Cu<sub>2</sub>MgSiSe<sub>2</sub>S<sub>2</sub> in #31 by HSE06+D3 => V/N 19.6 A^3/atom
Li2SiS3 in Cmc21 by r2SCAN+rVV10 => V/N 19.3 A^3/atom
MgAgAs in #62 by r2SCAN meta-GGA => V/N 18.9 A^3/atom [measured: MgAgAs (F-43m): volume = 20.25 Å³/atom (diffraction)]
Ba<sub>2</sub>Au<sub>17</sub> in #166 by r2SCAN meta-GGA => V/N 20.4 A^3/atom
SrCrO(BO<sub>3</sub>) in #62 by r2SCAN+U => V/N 11.6 A^3/atom
Na<sub>4</sub>Ba<sub>3</sub>P<sub>4</sub> in #71 by HSE06 hybrid DFT => V/N 26.0 A^3/atom
Li<sub>4</sub>ThGe<sub>2</sub> in #136 by r2SCAN meta-GGA => V/N 18.5 A^3/atom
InSbSe in #62 by r2SCAN+rVV10 => V/N 31.4 A^3/atom